compound & symmetry & theory & result & experiment \\
\hline
La4Se5S & Immm & r2SCAN+rVV10 & Bader volume averaged over La sites 22.4 Å3; Bader volume averaged over Se sites 37.8 Å3; Bader volume averaged over S sites 32.4 Å3 & - \\
LaAuZn2 & Amm2 & r2SCAN & Fermi-level DOS projected onto La 5d orbitals (per eV per La atom) 1.05; Fermi-level DOS projected onto La 4f orbitals (per eV per La atom) 0.12; Fermi-level DOS projected onto Au 5d orbitals (per eV per Au atom) 0.066; Fermi-level DOS projected onto Zn 3d orbitals (per eV per Zn atom) 0.008 & - \\
SiCH2Cl3 & P21/c & r2SCAN+rVV10 & elastic shear modulus 5.9 GPa; Young's modulus (Y) 14.6 GPa; Poisson's ratio 0.24; density 1.88 g/cm^3; bulk modulus 9.2 GPa; Ranganathan–Ostoja-Starzewski anisotropy index 1.2 & - \\
delafossite LuAgO2 & - & r2SCAN shifted to the HSE06 gap & index of refraction at 589 nm for light polarized perpendicular to the c-axis 2.22; n (E ∥ c, λ = 589 nm) 2.13 & - \\
MgCdS2 & P1 & r2SCAN & n(Cd 4d) per atom summed over filled states 10; cadmium 4d band centre (filled states only, valence band top at zero) -7.38 eV; n(S 3p) per atom summed over filled states 5.3; sulfur 3p band centre (filled states only, valence band top at zero) -1.73 eV & - \\
TiRh5Al4 & P4/mmm & r2SCAN & imaginary part of the interband dielectric function at 3 eV 14; imaginary part of the interband dielectric function at 5 eV 6.6 & - \\
HgCdTe2 & Pnma & r2SCAN+rVV10 & electron band mass 0.16 m_0 & - \\
Rh3Al5 & Cmmm & r2SCAN & mean atoms-in-molecules (AIM) charge on Rh -2.84 e; mean atoms-in-molecules (AIM) charge on Al 1.70 e & - \\
SrCa2WO6 & R-3 & r2SCAN shifted to the HSE06 gap & index of refraction at 589 nm for light polarized perpendicular to the c-axis 2.02; n (E ∥ c, λ = 589 nm) 2.05 & - \\
LaMoPO & P4/nmm & r2SCAN & imaginary part of the interband dielectric function at 3 eV 16; imaginary part of the interband dielectric function at 5 eV 9.0 & - \\
Sc4Co2RuGa & R-3m & r2SCAN & total magnetic moment per atom 0.00 Bohr magnetons per atom & - \\
AcBiTiO6 & P-31c & r2SCAN & calculated minimum direct band gap with spin-orbit coupling 2.38 eV & - \\
CaIrGa3Al & Pmma & r2SCAN & imaginary part of the interband dielectric function at 0.5 eV 18; imaginary part of the interband dielectric function at 0.75 eV 12; imaginary part of the interband dielectric function at 1 eV 13; imaginary part of the interband dielectric function at 1.25 eV 13; imaginary part of the interband dielectric function at 1.5 eV 16; imaginary part of the interband dielectric function at 2 eV 31 & - \\
WMo2Te2Se2S2 & P3m1 & r2SCAN+rVV10 & Bader volume averaged over W sites 13.6 Å3; Bader volume averaged over Mo sites 14.5 Å3; Bader volume averaged over Te sites 29.1 Å3; Bader volume averaged over Se sites 25.8 Å3; Bader volume averaged over S sites 22.4 Å3 & - \\
C8H6ClNO & P21/c & r2SCAN+rVV10 & n(N 2p) per atom summed over filled states 3.7; nitrogen 2p band centre (filled states only, valence band top at zero) -6.48 eV; n(Cl 3p) per atom summed over filled states 5.1; chlorine 3p band centre (filled states only, valence band top at zero) -3.66 eV & - \\
Pt3AuB & C2/m & r2SCAN & perceptual lightness L* 81; a* 1; CIELAB yellow-blue coordinate b* 11; C* 11 & - \\
BiMn2SnO6 & P1 & r2SCAN+U & hole effective mass mh* at 17° to the [1−10] axis 5.7 m_0; hole effective mass mh* at 9° to the [11−1] axis 8.0 m_0; hole eff. mass (12° from c) 13 m_0 & - \\
La3AuIn3Ge2 & P-62m & r2SCAN & mean atoms-in-molecules (AIM) charge on La 1.39 e; mean atoms-in-molecules (AIM) charge on Au -1.29 e; mean atoms-in-molecules (AIM) charge on In -0.09 e; mean atoms-in-molecules (AIM) charge on Ge -1.31 e & - \\
C6H4CuNO2 & Fdd2 & r2SCAN+rVV10 & cell volume per atom 10.4 Å³/atom & volume = 11.05 Å³/atom (296 K, diffraction) \\
Nb2RuSi2 & C2/m & r2SCAN & imaginary part of the interband dielectric function at 0.5 eV 63; imaginary part of the interband dielectric function at 0.75 eV 47; imaginary part of the interband dielectric function at 1 eV 40; imaginary part of the interband dielectric function at 1.25 eV 32; imaginary part of the interband dielectric function at 1.5 eV 30; imaginary part of the interband dielectric function at 2 eV 27 & - \\
NdTeCl & P4/nmm & r2SCAN+rVV10 & mean atoms-in-molecules (AIM) charge on Nd 1.90 e; mean atoms-in-molecules (AIM) charge on Te -1.12 e; mean atoms-in-molecules (AIM) charge on Cl -0.78 e & - \\
Mg3SnTe4 & P2/c & HSE06 & calculated energy band gap 0.79 eV & - \\
CsLi3Sn4Br12 & Im-3 & r2SCAN+rVV10 & closest Li–Br contact distance 2.68 angstrom; closest Sn–Br contact distance 2.95 angstrom; closest Cs–Br contact distance 3.93 angstrom & - \\
Sc2TiPtN & P4/mmm & r2SCAN & imaginary part of the interband dielectric function at 3 eV 13; imaginary part of the interband dielectric function at 5 eV 7.8 & - \\
magnesium hafnate & R3c & r2SCAN+SOC & spin splitting ΔEVB 4 meV; conduction-band spin splitting Δc 48 meV & - \\
Pt3AgB & Imm2 & r2SCAN & unscreened Drude ħω_p 5.77 eV; minimum unscreened plasma energy over polarizations 4.55 eV; first (lowest) plasmon energy 21.01 eV; −ε′/ε″ (633 nm) 0.36; solar-weighted absorptance of an optically thick sample 37 %; daylight transmittance of a 10 nm film 27 % & - \\
Ba2IrPdGe & P4/nmm & r2SCAN & DOS at EF with SOC 0.33 per eV per atom & - \\
La2Co2SiC & Immm & r2SCAN & elastic modulus c44 14.4 GPa; elastic modulus c55 21.0 GPa; elastic modulus c66 40.1 GPa & - \\
Y6P2NS3 & C2/m & r2SCAN & unscreened Drude ħω_p 3.46 eV; minimum unscreened plasma energy over polarizations 3.24 eV; first (lowest) plasmon energy 1.99 eV; energy width of the transparent range above the plasmon 0.00 eV; solar-weighted absorptance of an optically thick sample 52 %; daylight transmittance of a 10 nm film 84 % & - \\
Lu2Co3Si5 & C2/c & r2SCAN & Fermi-level DOS projected onto Lu 5d orbitals (per eV per Lu atom) 0.35; Fermi-level DOS projected onto Lu 4f orbitals (per eV per Lu atom) 0.003; Fermi-level DOS projected onto Co 3d orbitals (per eV per Co atom) 0.58; Fermi-level DOS projected onto Si 3p orbitals (per eV per Si atom) 0.16 & - \\
Ni2PdS4 & Fd-3m & r2SCAN & interband ε2 averaged over 800–2500 nm 35 & - \\
C10H12CdN4O4 & P-1 & r2SCAN+rVV10 & m*_DOS,h 18 m_0; effective density of states at the valence band edge at 300 K 1.9e+21 cm^-3; energy separation ΔE to the next valence band 0.07 eV & - \\